According to HSE12, the (100) surface of Pb5S4Se (space group I4/m) (9.4 Å film) has an ionisation energy of 5.1 eV.

According to PBEsol, the (110) facet of orthorhombic Ag2GeTe3 (space group Cmc21, no. 36) (13.2 Å film) has an ionisation energy of 4.9 eV.

At the r2SCAN level, the (100) facet of tetragonal AgLaOSe (space group P4/nmm, no. 129) (4.1 Å film) shows an ionisation energy of 4.6 eV.

According to r2SCAN+D4, the (001) facet of tetragonal Cd2Rb3Cl7 (space group I4/mmm, no. 139) (13.1 Å film) has an ionisation energy of 6.3 eV.

At the r2SCAN level, the (100) surface of Ga5N2P2As (space group Imm2) (7.3 Å film) shows an ionisation energy of 4.8 eV.

At the PBEsol level, the (100) facet of tetragonal TaCaNO2 (space group I4/mcm, no. 140) (10.9 Å film) shows an ionisation energy of 5.0 eV.

At the PBEsol level, the S_Se defect (site 2 of 3) in a sheet of ordered MoSe1.5Te0.5 (1 in 18) (remark: doubtful) shows an ionisation energy of 5.4 eV.

At the PBEsol level, the Ti_Hf^0 defect (site 2 of 4) in a sheet of TiHf4SSe9 (30-atom cell) shows an ionisation energy of 5.5 eV.

At the LDA level, the (001) facet of cubic HfS2 (space group Fd-3m, no. 227) (12.8 Å film) shows an ionisation energy of 6.0 eV.

At the HISS level, the (100) facet of tetragonal SnMgNa2Se4 (space group I-4, no. 82) (10.3 Å film) shows an ionisation energy of 6.8 eV.

At the PBEsol level, the (001) facet of monoclinic ZrTl2Br6 (space group C2/m, no. 12) (12.2 Å film) shows an ionisation energy of 6.5 eV.

According to HISS, the (100) facet of tetragonal BiMgRb (space group P4/nmm, no. 129) (9.9 Å film) has an ionisation energy of 3.6 eV.

At the PBEsol level, the (010) facet of monoclinic CuAuRb2Te2 (space group C2/m, no. 12) (8.1 Å film) shows an ionisation energy of 3.1 eV.

At the r2SCAN level, the (010) facet of monoclinic GaIn2P2As (space group Cm, no. 8) (10.2 Å film) shows an ionisation energy of 5.3 eV.

At the r2SCAN+D3(BJ) level, an atomically thin sheet of InAuTe2 shows an ionisation energy of 5.9 eV.

At the SG4 level, a (10-10)-cut slab of AgLaCs2I6 (about 7 Å thick, with Br for the outermost I) shows an ionisation energy of 5.0 eV.

At the r2SCAN level, the (11-20) facet of rhombohedral LuFrS2 (space group R-3m, no. 166) (7.9 Å film) shows an ionisation energy of 4.3 eV.

At the rev-vdW-DF2 level, a sheet of 1T-HfSe2 (space group P-3m1) (1 layer) shows an ionisation energy of 5.7 eV.

At the PBEsol level, the (11-20) facet of trigonal Zn2BaSb2 (space group P-3m1, no. 164) (4.5 Å film) shows an ionisation energy of 3.9 eV.

At the r2SCAN level, the (100) facet of orthorhombic Ag3PTe4 (space group Pmn21, no. 31) (8.7 Å film) shows an ionisation energy of 4.7 eV.

At the WC level, a (010)-cut slab of Li2KSb (about 14 Å thick (on the ordered crystal's own axes), with In for the outermost Li) shows an ionisation energy of 3.9 eV.

At the HSE12 level, an atomically thin sheet of monoclinic SnCl2 (space group C2/m, no. 12) (2 layers) (remark: doubtful: the cells may differ in a second way, such as a distortion that only some of them made, so their differences needn't come from the stated change) shows an ionisation energy of 7.0 eV. When SnCl2 (Pnma) is measured, the ionisation energy is 6.6 eV (film, UPS).

According to HSE06, the (010) facet of orthorhombic PBr5 (space group Pbcm, no. 57) (8.8 Å film) has an ionisation energy of 6.8 eV.

According to BLYP+D3, the (11-20) surface of RbTlS (space group P3m1) (6.4 Å film) has an ionisation energy of 3.3 eV.